When a freestanding sheet of TiSnF8 (+1% biaxial strain in its plane) is calculated with GGA-PBE, the ionization energy is 10.71 eV.

We ran PET-OMAD-S+D3(BJ) (machine-learned potential) on rhombohedral ScInN2 (space group No. 166) and found that its elastic constant C44 is 94.28 GPa, its Poisson's ratio (Hill average) is 0.261, its longitudinal speed of sound in a polycrystal is 7.248 km/s, its transverse speed of sound in a polycrystal is 4.120 km/s and its elastic Debye temperature is 603.1 K.

We ran PBE+D3(BJ) on Pt3S2Se4 (space group C2/m) (-1.6% biaxial strain in the (001) plane) and found that its lowest optical phonon at the zone centre (negative if imaginary) is 93.56 cm⁻¹.

We ran GGA-PBE on tetragonal ScGaN2 (space group No. 123) (-0.8% uniaxial strain along [110]) and found that its energy relative to the unstrained cell is 0.582 meV/atom and its uniaxial stress, positive in tension is -2.198 GPa.

Experimentally, unstrained YTaO4 (C2/c) has a band gap of 5.0 eV (transmittance). When M'-yttrium orthotantalate (+2% biaxial strain in the (010) plane) is calculated with GGA-PBEsol, the theoretical smallest direct gap is 4.244 eV.

We ran PET-OMAD-S (machine-learned potential) on Ti5CoSb2 (space group I4/mcm) (+3% biaxial strain in the (100) plane) and found that its volume is 17.4 Å³/atom.

We ran PET-OMat-S (machine-learned potential) on tetragonal ScCo4Al8 (space group No. 139) (+1.6% biaxial strain in the (110) plane) and found that its volume is 14.2 Å³/atom.

In the lab, MoO3 (orthorhombic alpha-MoO3, Pnma) shows a smallest direct gap of 3.2 eV (nanostructure, diffuse reflectance spectroscopy). When molybdite (molybdic anhydride) (+5.4% shear strain between [010] and [100]) is calculated with PBE0@PBE, the theoretical smallest direct gap is 4.947 eV.

We ran GGA-PBE on trigonal CSiO4 (space group No. 164) (remark: doubtful) and found that its hole mass (harmonic mean over directions) is 1.300 m_e.

When CdHg2Se3 (space group Imm2) is calculated with Stillinger-Weber (force field), the volume is 28.0 Å³/atom.

When trigonal SnPtS3Se (space group No. 156) (-2.4% biaxial strain in the (0001) plane) is calculated with r2SCAN+rVV10, the theoretical band gap is 0.85 eV.

When trigonal Sn4Se5Te3 (space group No. 156) (on the lattice of W4Se5Te3) is calculated with PBE+D3(BJ), the density of states within about 0.4 eV of the Fermi level is 0.614 states/eV per atom.

We ran GGA-PBEsol on monoclinic Cd4SnS6 (space group No. 9) and found that its mean electron effective mass is 0.16 m_e.

We ran MACE-MPA-0 (machine-learned potential) on tetragonal MgCd4O5 (space group No. 82) (remark: without LO-TO splitting) and found that its highest zone-center phonon frequency is 476 cm-1.

When trigonal Pt2CuAl2 (space group No. 156) is calculated with MACE-MPA-0 (machine-learned potential), the bulk modulus is 146 GPa.

We ran rev-vdW-DF2 on cubic TiNb (space group No. 221) and found that its theoretical band gap is 0.00 eV.

We ran rev-vdW-DF2 on orthorhombic Bi2RuFeO6 (space group No. 25) (+1% biaxial strain in the (100) plane, other dimensions held) (remark: doubtful) and found that its density of states within about 0.2 eV of the Fermi level is 0.383 states/eV per atom, its spin polarisation near the Fermi level is -61.97 %, its largest spin moment on one atom is 3.523 μB, its energy relative to the unstrained cell is 1.116 meV/atom and its mean in-plane stress, positive in tension is 1.705 GPa.

When cubic Nb3Cu (space group No. 221) (on the lattice of Zr3Cu) is calculated with GGA-PBEsol, the density of states within about 0.2 eV of the Fermi level is 1.521 states/eV per atom and the mean Fermi velocity is 3.110 10⁵ m/s.

When rhombohedral Mn2NiAuSb2 (space group No. 160) is calculated with revPBE, the net magnetic moment is 1.50 μB/atom.

When trigonal W2SSe2Te (space group No. 156) (P3m1 order with 10% unlike pairs) is calculated with r²SCAN (remark: doubtful: it includes the strain energy of another functional's geometry), the energy relative to the P3m1 order with 0% unlike pairs is 4.752 meV/atom.

We ran GGA-PBE on orthorhombic HfZr2O6 (space group No. 71) and found that its lattice constant a is 3.613 Å, its lattice constant b is 5.110 Å, its lattice constant c is 10.84 Å, its density is 7.583 g/cm³ and its mean distance to the nearest neighbour is 2.209 Å.

When orthorhombic PtAgCuAl (space group No. 47) is calculated with GGA-PBE, the formation energy is -0.36 eV/atom.

When orthorhombic hafnium zirconate (space group No. 18) is calculated with r²SCAN, the mean electron effective mass is 1.52 m_e.

When ScCu2InO4 (space group P-3m1) is calculated with PBE+U+D3(BJ)-ATM, the lowest optical phonon at the zone centre (negative if imaginary) is 37.93 cm⁻¹.